Calculated properties

With PBEsol, we obtain for the (101) surface of Pt4GaSn (P4/mmm) (3.4 Å film) a work function of 5.19 eV.
Calculations on the (10-10) surface of CaC6 (R-3m) (5.0 Å film) with HSE06 (remark: doubtful: it includes the strain energy of another functional's geometry) yield a surface energy of 2.69 J/m2.
Measurements on undoped RuAl2 (Fddd) find a band gap of 0.3 eV (polycrystal, 95% dense, Arrhenius fit of resistivity above 500 K). Calculations on the Na_Al defect in intermetallic RuAl2 (Fddd) (1-in-32 replacement) with HSE06 yield a computed widest gap near the Fermi level of 0.430 eV and a computed gap between filled and empty levels of 0.000 eV.
Calculations on a 2D sheet of Sc2S2BrI (Pmm2) (2-layer-thick film) with HSE06+D3 (remark: doubtful) yield an electron affinity of 3.96 eV.
With PBEsol, we obtain for LaRuSbO6 (P312) a formation energy of -1.92 eV/atom.
Calculations on a (1 0 0) slab of intermetallic Nb6Mo (C2/m) (15.3 Å slab) with optB88-vdW (remark: doubtful: it includes the strain energy of another functional's geometry) yield a surface energy of 2.45 J/m2.
With r2SCAN, we obtain for lithium strontium silver oxide (LiSr2AgO4) (P4/mmm) a computed widest gap near the Fermi level of 1.070 eV and a computed gap between filled and empty levels of 1.070 eV.
Calculations on a (0 1 0) slab of intermetallic MnNi5 (Cmmm) (20.9 Å slab) with MEAM (force field) yield a surface energy of 1.91 J/m2.
With HSE06, we obtain for Pb substituting for Sc in Sc3GaO6 (R-3) (1 in 12) a substitution energy of 8.59 eV.
Calculations on NbPO5 (P4/nmm) with DSH yield a computed widest gap near the Fermi level of 6.208 eV and a computed gap between filled and empty levels of 6.208 eV.
With SOGGA, we obtain for LiSbO2 (P2_1/m) a shear modulus (Hill average) of 12.70 GPa, a Young's modulus (Hill average) of 32.16 GPa, a Poisson's ratio (Hill average) of 0.266, a longitudinal speed of sound in a polycrystal of 2.899 km/s, a transverse speed of sound in a polycrystal of 1.637 km/s and an elastic Debye temperature of 224.5 K.
Calculations on Ca3MgF8 (Immm) with HSE06 yield a shear modulus (Hill average) of 26.35 GPa, a Young's modulus (Hill average) of 70.54 GPa, an energy of mixing from MgF2 and CaF2 in the P42/mnm structure of 24.43 meV/atom, a Poisson's ratio (Hill average) of 0.339, a longitudinal speed of sound in a polycrystal of 6.217 km/s and a transverse speed of sound in a polycrystal of 3.072 km/s.
Calculations on the neutral Cr_Nb defect in intermetallic NbCr (Pm-3m) (supercell of 32 atoms, under chromium-rich conditions) with PET-OMat-S (machine-learned potential) yield a formation energy of 0.51 eV.
With LDA, we obtain for a (11-20) slab of tin carbide (SnC) (R-3m) (5.3 Å slab) (remark: doubtful: this method may have relaxed the cell to another structure than the given one) a surface energy of 0.90 J/m2.
With PBEsol, we obtain for rutile VO2 a density of states within about 0.4 eV of the Fermi level of 0.541 states/eV per atom, a spin polarisation near the Fermi level of 69.62 % and a largest spin moment on one atom of 0.861 μB.
Calculations on a (100) slab of intermetallic ScZrIn (≈8-Å-thick layer) with PBEsol yield a work function of 3.16 eV.
With PBEsol+D3(BJ), we obtain for a (10-10) slab of calcium antimonide (CaSb) (P6_3/mmc) (8.2 Å slab) a work function of 3.01 eV.
Calculations on a neutral Rh vacancy (site 3 of 3) in Rh4Sn5 (Fmmm) (36-atom cell, Rh-rich) with PBEsol yield a formation energy of 1.26 eV.
Calculations on dysprosium iridium ruthenium silicide (Dy2IrRu3Si4) (C222) with PBEsol yield a mean distance from Ir to its 4 nearest neighbours of 2.382 Å.
With PET-OMAD-S (machine-learned potential), we obtain for the neutral v_Cu defect (12-fold site) in copper germanide (Cu2Ge) (P4/nmm) (supercell of 24 atoms, under copper-rich conditions) a formation energy of 0.70 eV.
In experiments on bulk CdS (wurtzite, P63mc), the band gap is 2.42 eV (at Γ). With PBEsol, we obtain for the (11-20) surface of CdS (R3m) (4.1 Å film) a computed smallest direct gap of 2.265 eV.
When undoped Cu2SiS3 (phase not stated) is measured, the band gap is 2.56 eV. With HSE06, we obtain for the O_S defect (site 3 of 3) in Cu2SiS3 (Fdd2) (1-in-12 replacement) a computed widest gap near the Fermi level of 2.122 eV and a computed gap between filled and empty levels of 2.122 eV.
With SevenNet-0 (machine-learned potential), we obtain for the neutral v_Te defect (site 3 of 4) in Ba2GeTe5 (Cm) (32-atom cell, chemical potentials of the pure elements) a formation energy of 0.34 eV.
Calculations on a (001) slab of intermetallic La2Rh2Zn (roughly 12 angstroms thick, using the ordered phase's crystallographic axes, outermost rhodium atoms replaced by platinum) with LDA yield a density of states within about 0.2 eV of the Fermi level of 0.754 states/eV per atom.
With PBEsol, we obtain for intermetallic Sc2Pd2Sn (P4/mbm) an elastic constant C33 of 137.9 GPa, an elastic constant C44 of 45.33 GPa, a Poisson's ratio (Hill average) of 0.348, a longitudinal speed of sound in a polycrystal of 4.678 km/s, a transverse speed of sound in a polycrystal of 2.261 km/s and an elastic Debye temperature of 286.2 K.
With HSE06, we obtain for a (1 0 0) slab of lanthanum platinum germanide (LaPtGe3) (P2/m) (4.2 Å slab) a work function of 3.67 eV.
Calculations on the Pb_Mo defect (6-fold site) in ordered W0.5Mo4.5Ge3 (C2) (1-in-18 replacement) with HSEsol yield a density of states within about 0.4 eV of the Fermi level of 0.532 states/eV per atom.
Calculations on a neutral Zn vacancy (site 3 of 4) in Zn7Se6Te (Imm2) (28-atom cell, from the pure elements) with PBEsol yield a formation energy of 2.41 eV.
Calculations on a (1 1 0) slab of zirconium palladium aluminum antimonide (Zr2Pd2AlSb) (I-42d) (11.0 Å slab) with mTASK yield an ionization energy of 3.30 eV.
Calculations on a (1 0 0) slab of intermetallic BaSr2Zn4 (Immm) (11.0 Å slab) with N12 yield a work function of 2.67 eV.
Calculations on intermetallic V3W3Mo (P-1) with LDA yield a computed band gap of 0.00 eV.
With r2SCAN, we obtain for platinum silver palladium germanide (Pt4AgPdGe2) (Cm) a density of states within about 0.4 eV of the Fermi level of 0.337 states/eV per atom and an energy of mixing from Pt2PdGe and Pt2AgGe in the C2/m structure of 5.061 meV/atom.